DFT results

intermetallic TaNb₂W₄Ru (R-3m) was studied in HSE12s, where its volume per atom equals 16.1 Å3/atom.
Within GGA-PBEsol, MgY2GaO (P4/mmm) is found to have a volume per atom of 18.6 Å3/atom.
intermetallic Pd₂Ir₃Ni₂ (R3m) was studied in GGA-PBEsol, where its volume per atom equals 13.2 Å3/atom.
ZrTi2Si3 (I4/mmm) was studied in SevenNet-l3i5 (machine-learned potential), where its volume per atom equals 17.5 Å3/atom.
Within HSE06, lithium aluminum disulfide (R-3m) is found to have a volume per atom of 19.3 Å3/atom.
Li3TaS3Te (R3m) was studied in GGA-PBEsol, where its volume per atom equals 28.6 Å3/atom.
Within SevenNet-l3i5 (machine-learned potential), barium ruthenium germanide (BaRu₂Ge₂) (Fddd) (at 6 GPa) is found to have a volume per atom of 20.6 Å3/atom.
As measured, C8H5ClN4 (P-1) has a volume of 11.48 Å³/atom (187 K, diffraction). Within r2SCAN+D3(BJ)-ATM, C₈H₅ClN₄ (P-1) is found to have a volume per atom of 11.2 Å3/atom.
As measured, Sb (P63/mmc) has a volume of 25.11 Å³/atom (diffraction). antimony (P6₃/mmc) was studied in MACE-MPA-0 (machine-learned potential), where its volume per atom equals 27.2 Å3/atom.
Within rev-vdW-DF2, MoSnS₂Se₂ (P-3m1) is found to have a volume per atom of 21.5 Å3/atom.
Within PET-OMat-S (machine-learned potential), strontium magnesium niobium oxide (Sr₂MgNbO₆) (C2/m) (ε_biax = -1.5% in the (001) plane) is found to have a volume per atom of 13.1 Å3/atom.
Within GGA-PBEsol, Hf3Ti2O10 (R-3m) is found to have a volume per atom of 10.0 Å3/atom.
ordered GaTe₀.₅Se₀.₅ (P6₃mc) was studied in rev-vdW-DF2, where its volume per atom equals 27.9 Å3/atom.
intermetallic Mn₂CoSn (F-43m) was studied in OFR2, where its volume per atom equals 13.9 Å3/atom.
Experiment gives CoLa2O4 (Cmce) a volume of 13.50 Å³/atom (diffraction). Within r²SCAN, Ruddlesden-Popper CoLa₂O₄ (I4/mmm) is found to have a volume per atom of 13.5 Å3/atom.
Experimentally, unstrained C4H7BrINS2 (Cc) has a volume of 14.56 Å³/atom (293 K, diffraction). Within HSE06+D3, C₄H₇BrINS₂ (Cc) (-3% [100] uniaxial strain) is found to have a volume per atom of 14.5 Å3/atom.